First-principles data

According to PBEsol+DMFT, Fe$_{2}$IrRh$_{3}$Pt$_{3}$ intermetallic (space group Cm) (under biaxial strain of +1% in the (010) plane) (remark: not the ground state) has a largest screened d-shell local moment in the paramagnetic phase of 2.520 Bohr magnetons and a max. d-shell μ$_{inst}$ of 2.792 Bohr magnetons.

At the r2SCAN meta-GGA level, Ti4TaC5 (space group I4/m) (on the lattice of Zr4TaC5) shows a C33 of 197.6 GPa, a C44 of 161.0 GPa, a Voigt-Reuss-Hill Poisson ratio ν$_{VRH}$ of 0.121, a longitudinal sound velocity v$_{l}$ (polycrystalline) of 6.728 km s⁻¹, a v$_{t}$ (polycrystal) of 4.419 km s⁻¹ and a Debye temperature (elastic) of 619.2 K.

According to HSE06+D3, C$_{6}$Al$_{2}$Cl$_{10}$N$_{2}$S$_{4}$ (space group P$\bar{1}$) has a volume per atom of 23.1 Å^3/atom. As measured, it has a volume of 22.63 Å³/atom (293 K, diffraction).

According to r2SCAN+D3(BJ), ruthenium tetraoxide (RuO$_{4}$) (space group C2/c) has a volume per atom of 14.6 Å^3/atom.